Calculated properties

NiRu<sub>2</sub> (No. 164) / PBEsol / density of states within about 0.4 eV of the Fermi level 1.291 states/eV per atom
As<sub>4</sub>Fe (No. 15), (001) face, 20.7 Å film / PBE (remark: doubtful: it includes the strain energy of another functional's geometry) / surface energy 0.5 J/m2
Mn3Ir, (0001) film, about 8 Å thick / PBE / density of states within about 0.2 eV of the Fermi level 1.118 states/eV per atom
Ge<sub>3</sub>SnTe<sub>4</sub> (No. 8), (010) face, 8.4 Å film / PET-OMAD-S (machine-learned potential) / surface energy 0.3 J/m2
Sn2S3Se (P3m1), Br substituting for S (site 3 of 3), 1 in 12 / PBE+D3(BJ) / substitution energy 0.0 eV
CsRbLiInCl6 (F-43m), Ti substituting for In, 1 in 4 / PBEsol / lattice constant a 10.11 Å / mean distance from the doped site to its 6 nearest neighbours 2.416 Å / change in volume per atom -1.340 %
orthorhombic germanium selenide / HSE06@PBE / calculated band gap 1.1 eV [expt.: band gap = 1.14 eV (orthorhombic, single crystal)]
Pd<sub>5</sub>PtSi<sub>3</sub> (No. 38), neutral vacant Pd site (site 2 of 3), 36-atom cell / PBE / density of states within about 0.4 eV of the Fermi level 0.226 states/eV per atom
Sb2Se3 (Pnma), sheet, 2 layers / PBE+D3 / ionization potential 5.1 eV [expt.: Sb2Se3 (orthorhombic, Pbnm setting, Pnma): ionisation energy = 5.13 eV ((100) face, XPS valence band edge and secondary electron cut-off)]
MoS<sub>3</sub>SeV (No. 156), Sb-on-Se substitution, 1 in 4 / PBE+D3(BJ) / lattice constant a 3.176 Å / lattice constant c 11.91 Å / mean distance from the doped site to its 3 nearest neighbours 2.812 Å / change in volume per atom -0.357 %
Be<sub>2</sub>BrI<sub>3</sub> (No. 8) / PBE+D3(BJ) / static dielectric constant 5
CuAl3 (Pm-3m), (111) surface, 11.2 Å film / PBE (remark: doubtful: it includes the strain energy of another functional's geometry) / surface energy 0.8 J/m2
Ge<sub>12</sub>PbSi<sub>10</sub>Sn (No. 1), neutral vacant Ge site (site 6 of 12), 24-atom cell, from the pure elements / r2SCAN / formation energy 2.7 eV
CsCl, (110) film, about 14 Å thick / PBEsol / electron affinity 1.0 eV
In<sub>2</sub>STe (No. 31), (100) face, 8.4 Å film / PBE (remark: doubtful: it includes the strain energy of another functional's geometry) / surface energy 0.2 J/m2
AlN (F-43m), (110) surface, 9.3 Å film / SCAN (remark: doubtful: it includes the strain energy of another functional's geometry) / surface energy 2.5 J/m2